compound  space group  case  theory  remark  result  experiment
MnPt₂Se₆ (manganese platinum selenide)  No. 12  isolated sheet, 2L  rVV10  -  maximum local spin moment 3.033 μB  -
NpAl₃ intermetallic  No. 221  -  LDA  -  maximum local spin moment 3.402 μB  ordered moment = 1.3 μB (polycrystal, for Np, neutron diffraction and 237Np Mössbauer spectroscopy)
MnSe (manganese selenide)  No. 194  (11-20) surface, d_slab = 5.6 Å  HISS  not the ground state  maximum local spin moment 4.436 μB  -
YFeF₆ (yttrium iron fluoride)  No. 225  (001) surface, d_slab = 8.2 Å  HSE06  -  maximum local spin moment 4.117 μB  -
Cs₂PuO₂Br₄  No. 12  -  HSE12s  -  maximum local spin moment 2.359 μB  -
VFeMnGeN  No. 69  -  HSE06  doubtful: the run may have ended in a false, metastable or unconverged electronic or spin state  maximum local spin moment 3.658 μB  -
YMnAlS₄ (yttrium manganese aluminum sulfide)  No. 74  -  r2SCAN  not the ground state  maximum local spin moment 4.504 μB  -
Ti2VO4  Fdd2  (100) surface, 4.7 Å film  HSE06  -  maximum local spin moment 1.421 μB  -
Ba₃As₂O₈  No. 166  P replacing O (PO) (2-fold site), site fraction 1/16  LDA  doubtful: differences from other cells or methods may come from unequal k-meshes, smearings or other settings  maximum local spin moment 0.719 μB  -
Rb₂NaMnF₆ (rubidium sodium manganese fluoride)  No. 139  (100) surface, d_slab = 8.8 Å  PBEsol  -  maximum local spin moment 3.333 μB  -
MgVO₃ (magnesium vanadium oxide)  No. 63  (010) surface, d_slab = 5.1 Å  PBEsol  -  maximum local spin moment 0.716 μB  -
CoB₂O₄ (cobalt metaborate)  No. 15  -  BEEF-vdW  not the ground state  maximum local spin moment 2.624 μB  -
Ca₂CuFeO₃S  No. 129  (100) surface, d_slab = 5.6 Å  HSE06  -  maximum local spin moment 3.964 μB  -
NaCrSe2  R3m  (11-20) surface, 7.4 Å film  r2SCAN+rVV10  -  maximum local spin moment 3.145 μB  -
Pu4SO3F4  I-42m  -  PBEsol  doubtful: the result may have an error that comes from the set-up or the analysis  maximum local spin moment 4.263 μB  -
BaEr₂NiO₅ (barium erbium nickel oxide)  No. 71  (100) surface, d_slab = 3.7 Å  r2SCAN+SOC  -  maximum local spin moment 2.842 μB; maximum absolute m_orb over all atomic sites 1.037 μB  -
OsHBr₂Cl₄  No. 12  -  HSE06+D3  -  maximum local spin moment 2.088 μB; mixing energy relative to OsHBr₆ and OsHCl₆ in the C2/m structure 4.486 meV per atom  -
NaNpCO5  Pmn21  (100) surface, 4.9 Å film  LDA+U  -  maximum local spin moment 1.475 μB  -
fluorite plutonium dioxide  -  -  PBEsol+SOC  -  maximum local spin moment 3.842 μB; maximum absolute m_orb over all atomic sites 2.396 μB  -
orthorhombic perovskite calcium ruthenium trioxide  -  (001) surface, d_slab = 10.6 Å  r2SCAN+rVV10  doubtful: the result may have an error that comes from the set-up or the analysis  maximum local spin moment 1.263 μB  -
CaCoMnGe₂ (calcium cobalt manganese germanide)  No. 119  -  r2SCAN  -  maximum local spin moment 3.507 μB  -
MgCr2Te4  Fd-3m  -  r2SCAN  -  maximum local spin moment 3.312 μB  -
MgS (magnesium sulfide)  No. 59  Bi replacing Mg (BiMg) (site 2 of 2), site fraction 1/24  PBEsol+SOC  doubtful: the result may have an error that comes from the set-up or the analysis  maximum local spin moment 0.279 μB  -
Sb₂Te₅  -  neutral Sb antisite on the Te site (SbTe) (4-fold site) in a sheet, supercell size: 35 atoms  SOGGA  -  maximum local spin moment 0.068 μB  -